Calculated properties

Task: estimate the diode avalanche simulation with ionisation coefficients from HSE06-matched PBE bands and PBE phonons result for a 0.6-micrometre layer of Al3GaAs4 containing 1 × 10¹⁵ dopant atoms per cubic centimetre.
Answer: breakdown voltage 27.6 V

Q: What does VASP (PBE) give for C-face 3C-SiC(111) with 1/3 ML each of CN, F and P under −0.7% strain?
A: The grafting energy is 0.658 eV per site, the ionisation potential is 9.10 eV and the electron affinity is 7.79 eV.

Task: estimate the r2SCAN result for Na3BaYO4 in Cm.
Answer: density 4.10 g/cm³, energy above competing phases 59 meV/atom and cohesive energy 4.67 eV/atom

Q: What does r²SCAN+rVV10 give for Ba2Bi2O5 in Pbam?
A: The energy of formation is -2.1 eV/atom.

Task: estimate the r2SCAN result for Si: the Si(001) surface with 1 Ge and 3 H added, structure 56fc4d.
Answer: energy from the start -0.37 eV

Q: What does r²SCAN+rVV10 give for Cs3Ir2Br9 in P-3m1?
A: The net moment is 0.0 μB/atom.

Task: estimate the r²SCAN+rVV10 result for Ag2HgI4 (silver tetraiodomercurate(II)) in I-4.
Answer: net moment 0.0 μB/atom

Q: What does r2SCAN give for Na2NiO2 in Cmc21?
A: The volume is 12 Å³/atom.
In the lab, it shows a volume of 11.84 Å³/atom (diffraction).